ZrTiGeSi3 in C2, -2% biaxial strain in the (001) plane | DFT (LDA) | theoretical E_gap 0.00 eV
4H-SnSe2 | PBE+D3(BJ) | Voigt–Reuss–Hill shear modulus 20.14 GPa | isotropic Young's modulus in the Voigt–Reuss–Hill (VRH) scheme 50.39 GPa | elastic stiffness coefficient c11 101.3 GPa | elastic stiffness coefficient c12 29.81 GPa | elastic stiffness coefficient c13 16.55 GPa
zinc-blende SiGe | MACE-MPA-0 (machine-learned potential) | V/N 21.7 Å^3/atom
LaYBr3Cl3 in P-6, +2.25% (0001) biaxial strain, out-of-plane dimension fixed | DFT-PBE | E(ε) − E(0) 3.248 meV per atom | average in-plane stress (σ_xx + σ_yy)/2 (tensile > 0) 0.868 GPa
InGaS3 in R3c, +3% biaxial strain in the (0001) plane | DFT-PBEsol | lowest zone-center optical phonon frequency (negative if imaginary) 63.46 cm^-1
RbAuSe in Cmcm, +4.5% biaxial strain in the (001) plane | DFT-PBEsol | longest Rb–neighbour distance in the first coordination sphere 4.149 Å | strain component in the direction normal to (001) -3.111 %
bcc Cs | DFT-r2SCAN | V/N 123.2 Å^3/atom [measured: volume = 110.45 Å³/atom (5 K, diffraction)]
Hg3Zn2S3Se2 in Cm | DFT-r2SCAN (remark: doubtful) | formation enthalpy -0.48 eV per atom
Sr2ZrSnO6 in P4/mbm | HSE06@PBE | theoretical E_gap 4.26 eV
NaNbS2 in P63/mmc | DFT-PBEsol | hole effective mass (harmonic mean over directions) 0.648 m0
SrMgCl4 in R-3m | DFT (LDA) | electron effective mass 0.37 m0
Sr2ZrGeO6 in Fm-3m | DFT-PBE | electron effective mass 0.43 m0